r2SCAN+U run on Ca3Ti4F22 (No. 3) finished: enthalpy of formation = -3.83 eV atom⁻¹
r2SCAN+rVV10 run on AgV3Se6 (No. 162), NM calculation finished: enthalpy of formation = -0.66 eV atom⁻¹
PBE run on C54 titanium disilicide (No. 70) finished: enthalpy of formation = -0.56 eV atom⁻¹ [experiment: formation enthalpy -171 kJ/mol (solute-solvent drop calorimetry)]
r2SCAN run on Eu4N2HBr (R-3m) finished: enthalpy of formation = -1.27 eV atom⁻¹